Computed values

Compound & Space group & measured & Functional & Result \\
\hline
Co$_{3}$Lu & R$\bar{3}$m & - & MS2 & spin moment at the Lu site 0.09 μB; spin moment at the Co site 0.78 μB \\
C15 LuFe2 & Fd-3m & ordered moment = 1.67 μB (for Fe, polarized neutron scattering) & B3LYP & spin moment at the Lu site 0.58 μB; spin moment at the Fe site 2.70 μB \\